Calculated properties

| Crystal | Symmetry | Case | Method | Remark | Result | lab value |
|---|---|---|---|---|---|---|
| CuF₆V | #2 | - | Boltzmann equation in r2SCAN | - | Wigner coherence term as a fraction of the total lattice thermal conductivity at 300 K (r2SCAN, Boltzmann transport) 9.24 %; mean phonon Γ/ω (r2SCAN, 300 K) 3.4 % | - |
| InMoN₄NaZn | #7 | - | hybrid DFT (HSE06) | - | mean atomic volume 14.0 Å³ per atom | - |
| AgAlO₄Zn₂ | #121 | - | DFT (r2SCAN) | - | formation energy per atom -1.82 eV per atom | - |
| CdTeO3 | Pbca | (010) surface | r2SCAN+rVV10 | - | surface energy σ 0.62 J/m^2 | - |
| Sr2VMoO6 | P4/mmm | - | DFT (r2SCAN) | - | bulk modulus B 190 GPa | - |
| strontium digermanide (SrGe₂) | #141 | (110) slab | DFT (r2SCAN) | - | WF 3.44 eV | - |
| AgGaIn | #69 | - | DFT (r2SCAN) | - | D_calc 7.95 g/cc; energy relative to the most stable decomposition products 99 meV per atom; cohesive energy 2.64 eV per atom; DOS at EF 0.38 per eV per atom | - |
| Ni₅O₁₅Sr₆ | #155 | temperature: 300 | Boltzmann equation in the hybrid HSE06 | without scattering by spins | orientationally averaged κph at T = 300 K from the BTE with HSE06 force constants 2.04 W/mK; smallest eigenvalue of κ_lat (HSE06, phonon BTE, T = 300 K) 1.67 W/mK; anisotropy factor κ_lat(max)/κ_lat(min) at T = 300 K from the BTE with the HSE06 hybrid functional 1.67 | - |
| CCTO (calcium copper titanium oxide) | - | bands: r2scan | constrained RPA (on r2SCAN's bands without spin) | - | cRPA Hubbard U for the frontier d bands 2.2 eV; U_cRPA/W for the frontier d states 2.63; interionic electron-transfer cost normalised to the hopping-induced spread of the orbitals 3.43 | - |
| chalcopyrite cadmium silicon diarsenide | - | - | HSEsol | - | total (electronic + ionic) dielectric constant 12.7 | - |
| Al₄C₆Hf₃ | #166 | - | DFT (r2SCAN) | - | mean atomic volume 11.9 Å³ per atom | - |
| silicon mononitride (SiN) | #194 | - | HSE06+D3 | - | mean atomic volume 11.2 Å³ per atom | - |
| AlO₃Rh | #161 | - | DFT (r2SCAN) | - | theoretical electronic band gap 2.10 eV | - |
| HO₂Ru | #4 | - | DFT (r2SCAN) | - | shear modulus G 98 GPa; Young's modulus 256 GPa | - |
| ZnTiN2 | P3m1 | - | r2SCANh | - | total (electronic + ionic) dielectric constant 205.1 | - |
| Mn2Si | P63/mmc | - | DFT (r2SCAN) | - | formation energy per atom -0.26 eV per atom | - |
| Al₂CsF₉Mg | #15 | - | DFT (r2SCAN) | - | formation energy per atom -3.79 eV per atom | - |
| vacancy-ordered double perovskite Cs2SnCl6 | Fm-3m | - | hybrid DFT (HSE06) | - | theoretical smallest direct gap 4.04 eV; theoretical band gap with SOC 4.02 eV | band gap 3.9 eV (vacancy-ordered double perovskite), optical gap 4.4 eV (cubic vacancy-ordered perovskite, powder, optical absorption) |
| pyrite-type ruthenium(IV) sulfide | #205 | temperature: 600, bands: hse06, doping: 21 | Boltzmann transport at a constant relaxation time (r2SCAN's bands fitted to HSE06's, with spin-orbit coupling) | - | power factor S²σ at optimal hole doping at 600 K for a relaxation time of 10 fs 87.0 μW/(cm K²); best-axis power factor S²σ at optimal hole doping at 600 K for a relaxation time of 10 fs 87.0 μW/(cm K²); p-type power factor anisotropy at 600 K (best-axis peak over worst-axis value at the same doping) 1.0 | - |
| NiMn5N5 | P4/mmm | - | DFT (r2SCAN) | - | net magnetic moment μ 0.00 μB/atom | - |
| (110)-oriented Fe₈MnSb₈Ta₆W surface | #216 | - | DFT (r2SCAN) | - | surface energy σ 1.94 J/m^2 | - |
| O₄PtW | #2 | - | r2SCAN+U | - | net magnetic moment μ 0.00 μB/atom | - |
| (PH4)Cl·3HF | R3 | - | r2SCAN+rVV10 | - | shear modulus G 3 GPa; Young's modulus 8 GPa | - |
| Al₃Ga₄Ge₁₄P₇ | #25 | temperature: 300 | hybrid DFT (HSE06) | - | lattice thermal conductivity along the c axis at 300 K (BTE, HSE06) 24.80 W/mK; HSE06 gain in phonon thermal conductivity at 300 K on removing isotope scattering 7.1 % | - |
| GeMgO₄Zn | #74 | - | hybrid DFT (HSE06) | - | density of states effective mass for electrons mde with the HSE06 hybrid functional 0.30 m_e; HSE06 Fermi surface complexity factor for electrons 1; HSE06 conduction-band effective mass in the light-mass direction 0.29 m_e; largest principal electron effective mass (HSE06) 0.33 m_e; minimum vertical separation between the two lowest conduction bands near the CBM (HSE06) 1.78 eV; assured electron complexity factor (HSE06) 1 | - |
| Mo5B6 | Cmmm | - | DFT (r2SCAN) | - | formation energy per atom -0.46 eV per atom | - |
| BaMgS₄Si | #40 | - | DFT (r2SCAN) | - | R(58.4 nm) from TDDFT 8.5 %; R(30.4 nm) from TDDFT 0.26 %; TDDFT absorption depth at 58.4 nm 12.8 nm; TDDFT absorption depth at 30.4 nm 176.2 nm; 1/e absorption depth at 30.4 nm normalised to that at 58.4 nm 13.8 | - |
| Al₃IrTa₂ | #194 | - | r2SCAN, with independent particles | - | extinction coefficient κ of the film at a wavelength of 193 nm 2.15; thin-film refractive index (n) at λ = 193 nm 2.00; thickness needed to block 193 nm light to OD 3 49 nm | - |
| (213̄1)-oriented OsRu₃Si₄ surface | #146 | - | DFT (r2SCAN) | may be polar | surface energy σ 2.52 J/m^2 | - |
| Sr7LaBi6Br2 | P4/mmm | - | r2SCAN+rVV10 | - | width of the energy window where the principal components of Re ε differ in sign 0.00 eV; C* (CIE L*C*h) 8; lightness L* 52; colour coordinate a* -4; colour coordinate b* -8; minimum plasma energy over polarizations 1.75 eV | - |
| RhGa3 | Cmcm | (112) surface | DFT (r2SCAN) | - | WF 4.29 eV | - |
| CuAu-ordered In₀.₅Al₀.₅As | - | - | hybrid DFT (HSE06) | - | theoretical electronic band gap 1.46 eV | - |